## KMo3S3 (space group P6_3/m, #176), -1.5% (0001) biaxial strain
GGA-PBEsol results
volume: 20.1 Å³/atom

## CdSnMgO3 (space group P4mm), at 6 GPa
CHGNet 0.3.0+D3(BJ) (machine-learned potential) results
volume: 12.5 Å³/atom

## MgGeO2 (space group P4mm, #99), at p = 3 GPa
rev-vdW-DF2 results
volume: 13.1 Å³/atom

## CsCl-type PdLi
LDA results
volume: 12.1 Å³/atom
experiment: volume 13.31 Å³/atom (diffraction)